First-principles data

With MACE-MPA-0 (machine-learned potential), we obtain for orthorhombic Cd2SnZnO4 (No. 44) a mean atomic volume of 18.3 Å^3/atom.

Calculations on rhombohedral Pt3Cu2 (No. 166) with EAM (force field) yield a mean atomic volume of 13.7 Å^3/atom.

Calculations on orthorhombic V5CuC2 (No. 71) (same cell size and shape as V5AuC2) with GGA-PBEsol yield an electronic density of states near the Fermi level (within about 0.2 eV) of 0.788 states/eV per atom.

Calculations on tetragonal dizirconium silicide (No. 129) with r²SCAN yield a K0 of 123 GPa.

Calculations on B2 IrAl (Pm-3m) (at 16 GPa) with GGA-PBEsol yield an electronic density of states near the Fermi level (within about 0.2 eV) of 0.246 states/eV per atom and an average Fermi velocity of 4.787 10⁵ m/s.

Calculations on tetragonal Ba2AlAgO4 (No. 123) with GGA-PBEsol yield a computed lowest direct band-gap energy E_dir of 2.095 eV.

With DSH, we obtain for rhombohedral Mg2GaVO6 (No. 146) a computed energy band gap of 4.48 eV.

With r²SCAN, we obtain for rhombohedral CuSiPS (No. 160) a harmonic mean of the directional hole effective masses of 0.510 m0 and a median optical excitation energy of 4.757 eV.

Calculations on rhombohedral K2ScTlCl6 (No. 146) (R3-ordered, unlike-pair fraction 80%) with r²SCAN yield a mean atomic volume of 31.0 Å^3/atom.

With GGA-PBEsol, we obtain for Au2InGaTe4 (I-42m) (on the lattice of Ag2InGaTe4) a Voigt–Reuss–Hill shear modulus of 16.66 GPa, a Hill Young's modulus EH of 44.95 GPa, a C11 of 62.18 GPa, a C12 of 43.02 GPa, a C13 of 43.02 GPa and a C33 of 64.98 GPa.

With GGA-PBEsol, we obtain for tetragonal chromium monoselenide (No. 119) a ρ of 5.450 g/cm^3, a mean NN distance of 2.475 Å, an a-axis length of 4.563 Å, a c of 3.833 Å and an average Se-site bond length (4 nearest neighbors) of 2.475 Å. In experiments on CrSe (hexagonal, P63/mmc), the density is 6.1 g/cm³ (298 K).

With MACE-MPA-0 (machine-learned potential), we obtain for 1T-PdSe2 (P-3m1) (-1.2% uniaxial strain along [0001]) a mean atomic volume of 20.3 Å^3/atom. Measurements on unstrained PdSe2 (Pbca) find a volume of 21.20 Å³/atom (diffraction).

With TM, we obtain for UFe2Si2 (I4/mmm) a total magnetic moment per atom of 0.23 Bohr magnetons per atom.

Calculations on monoclinic ScCr5 (No. 12) with GGA-PBEsol yield a frequency of the lowest Γ-point optical mode (negative values denote imaginary frequencies) of 147.3 1/cm.

Calculations on cubic Ba4Pt (No. 221) with r²SCAN-L yield an electronic density of states near the Fermi level (within about 0.2 eV) of 0.789 states/eV per atom.

Calculations on NaLiGeTeO6 (R3) (on the lattice of NaLiTiTeO6) with DD-PBE0 yield an absorption edge at α = 10 μm⁻¹ of 6.842 eV, a reflectivity R(λ = 589 nm) of 6.759 %, a refractive index at a wavelength of 589 nm of 1.703, an Im(ñ) at 589 nm of 0.000, a refractive index at a wavelength of 193 nm of 2.030 and an Im(ñ) at 193 nm of 0.035.

Calculations on orthorhombic Au2CdSiSe2Te2 (No. 42) with HSE yield a computed energy band gap of 0.33 eV.

Calculations on tetragonal La5Ag4Cd (No. 123) ((001) plane strained biaxially by +1%) with MACE-MPA-0 (machine-learned potential) yield an energy difference ΔE with respect to the unstrained lattice of 0.833 meV atom⁻¹ and an average in-plane stress (tensile positive) of 0.477 GPa.

Calculations on orthorhombic ZrNiAs (No. 63) with r²SCAN yield an electronic density of states near the Fermi level (within about 0.2 eV) of 0.720 states/eV per atom.

Calculations on trigonal InAlPBi (No. 156) with r²SCAN yield a formation enthalpy of -0.11 eV atom⁻¹.

Calculations on hexagonal K2ThF6 (No. 189) with HSE06+BSE (remark: doubtful) yield a lowest direct exciton binding energy of 2.911 eV, a lowest optically allowed excitonic transition energy of 6.275 eV and a refractive index at λ = 589 nm from the Bethe–Salpeter equation of 1.556. Measurements on K2ThF6 (phase not stated) find a refractive index of 1.463 (at 589 nm, least principal value).

With r²SCAN, we obtain for cubic La2FeAlSe6 (No. 225) a computed energy band gap of 0.00 eV.

Calculations on CdAsP (C2) with GGA-PBEsol yield a mean atomic volume of 23.0 Å^3/atom.

Calculations on double perovskite Ba2CdWO6 (No. 225) with MACE-MPA-0 (machine-learned potential) yield a frequency of the lowest Γ-point optical mode (negative values denote imaginary frequencies) of -108.2 1/cm.